According to PET-OMat-S (machine-learned potential), monoclinic Rh4TiHf3Si4 (Pm, No. 6) has an atomic volume of 15.6 Å3/atom.
At the DFT (r2SCAN) level, orthorhombic Ca2Sr2SiGe (Imma, No. 74) shows an atomic volume of 31.5 Å3/atom.
At the DFT (r2SCAN) level, orthorhombic VO2 (vanadium dioxide) (Cmcm, No. 63) shows an atomic volume of 11.7 Å3/atom. Experimentally, VO2 (P21/c) has a volume of 9.84 Å³/atom (diffraction).
According to DFT (r2SCAN), tetragonal BiAgOSe (P4/nmm, No. 129) has an atomic volume of 19.1 Å3/atom.
At the SevenNet-0 (machine-learned potential) level, cubic Rh2MnSi (Fm-3m, No. 225) shows an atomic volume of 13.5 Å3/atom.
According to DFT (PBEsol), Ba2MgSi2O7 (P-421m) has an atomic volume of 15.1 Å3/atom.
At the hybrid DFT (HSE06) level, AlNbO4 (I41md) shows an atomic volume of 10.2 Å3/atom.
At the PET-OMat-S (machine-learned potential) level, orthorhombic Au3Ba6SbAs2 (Immm, No. 71) shows an atomic volume of 33.8 Å3/atom.
At the SevenNet-l3i5 (machine-learned potential) level, Ta6AgAu3 (Amm2) shows an atomic volume of 18.1 Å3/atom.
According to DFT (PBEsol), Cs2PaF7 (C2/c) has an atomic volume of 18.2 Å3/atom. In experiments on it, the volume is 18.07 Å³/atom (100 K, diffraction).
At the r2SCAN+rVV10 level, tetragonal Sn5GaMg4 (P4/mmm, No. 123) shows an atomic volume of 23.1 Å3/atom.
According to r2SCAN+D3(BJ)-ATM, monoclinic CuScSeS (Cm, No. 8) has an atomic volume of 19.1 Å3/atom.
At the DFT (LDA) level, orthorhombic InAl2As3 (Cmc2_1, No. 36) shows an atomic volume of 23.8 Å3/atom.
At the PET-OMat-S (machine-learned potential) level, Tb2BiO2 (I4/mmm) shows an atomic volume of 20.8 Å3/atom.
According to MACE-MPA-0 (machine-learned potential), orthorhombic Pt2IrRh (F222, No. 22) has an atomic volume of 14.8 Å3/atom.
According to r2SCAN+D3(BJ)-ATM, orthorhombic W5Nb2Ta2 (Immm, No. 71) has an atomic volume of 16.6 Å3/atom.
According to DFT (r2SCAN), triclinic Zn12Sb5As3O24 (P1, No. 1) has an atomic volume of 16.0 Å3/atom.
At the EAM (force field) level, Au (Im-3m) shows an atomic volume of 17.0 Å3/atom. In experiments on Au (Fm-3m), the volume is 16.96 Å³/atom (diffraction).
According to DFT (r2SCAN), orthorhombic Ga4In8Sb9P3 (Fmm2, No. 42) has an atomic volume of 30.5 Å3/atom.
According to r2SCAN+D3(BJ), Bi4SSeTe4 (Cm) has an atomic volume of 32.2 Å3/atom.
At the hybrid DFT (HSE06) level, trigonal BiSb3Si6S18 (P3, No. 143) shows an atomic volume of 27.3 Å3/atom.
According to PET-OMat-S (machine-learned potential), orthorhombic ordered Zr1.75Ti0.25Si (Amm2, No. 38) has an atomic volume of 19.0 Å3/atom.
At the SevenNet-l3i5 (machine-learned potential) level, TiV3N4 (Pm-3m) shows an atomic volume of 9.0 Å3/atom.
At the MACE-MPA-0 (machine-learned potential) level, Ti3VS8 (Immm) shows an atomic volume of 19.0 Å3/atom.
According to GAM, orthorhombic In2ZnCaN2 (Imma, No. 74) has an atomic volume of 17.9 Å3/atom.
At the DFT (r2SCAN) level, tetragonal InPt2Y2 (P4/mbm, No. 127) shows an atomic volume of 22.0 Å3/atom.
According to PET-OMat-S (machine-learned potential), orthorhombic CoZr2Ge (Pmc2_1, No. 26) has an atomic volume of 17.8 Å3/atom.
At the mBEEF level, Al2Te2Se (I41md) shows an atomic volume of 35.2 Å3/atom.
According to DFT (r2SCAN), cubic AuCo4Sc (F-43m, No. 216) has an atomic volume of 13.3 Å3/atom.
At the DFT (r2SCAN) level, tetragonal Ni2PdTi2 (P4/mbm, No. 127) shows an atomic volume of 13.5 Å3/atom.
According to PET-OMat-S (machine-learned potential), Cs2UI6 (P-3m1) has an atomic volume of 51.3 Å3/atom.
At the DFT (r2SCAN) level, orthorhombic Co4Mg2As3P (Amm2, No. 38) (remark: doubtful) shows an atomic volume of 14.4 Å3/atom.